Computed values

Q: What does rev-vdW-DF2 give for CrS2 (chromium disulfide) in R3m, #160?
A: The volume is 16.0 Å^3/atom.

Task: estimate the r²SCAN result for Cu1 In1 Ni2 in Fm-3m, #225.
Answer: volume 12.9 Å^3/atom

Task: estimate the GGA-PBEsol result for NaPbMnH6 in F-43m.
Answer: volume 10.2 Å^3/atom

Task: estimate the SevenNet-l3i5+D3(BJ) (machine-learned potential) result for 3R-copper indium oxide (-0.5% uniaxial strain along [1-100]).
Answer: volume 13.8 Å^3/atom
Experiment gives unstrained CuInO2 (R-3m) a volume of 13.60 Å³/atom (diffraction).

Task: estimate the PET-OMAD-S (machine-learned potential) result for AuCu3-type LaPd3.
Answer: volume 17.6 Å^3/atom
In the lab, it shows a volume of 18.98 Å³/atom (diffraction).

Q: What does Stillinger-Weber (force field) give for Cd6S5Te in R3?
A: The volume is 26.2 Å^3/atom.

Task: estimate the GGA-PBEsol result for Rb2RuF6 in P-3m1.
Answer: volume 16.2 Å^3/atom

Task: estimate the rev-vdW-DF2 result for Ni2 S1 Se3 in C2/m, #12 (C2/m order with 42% unlike pairs).
Answer: volume 17.2 Å^3/atom

Q: What does r²SCAN give for Ag1 Au1 Sc2 in Pmma, #51?
A: The volume is 20.4 Å^3/atom.

Task: estimate the GGA-PBEsol result for Ge5 Se7 in C2/m, #12.
Answer: volume 22.0 Å^3/atom

Task: estimate the rev-vdW-DF2 result for Pt3PdSe8 in R-3m.
Answer: volume 22.5 Å^3/atom

Q: What does MACE-MPA-0 (machine-learned potential) give for Ni6ZnPb in P-6m2?
A: The volume is 12.7 Å^3/atom.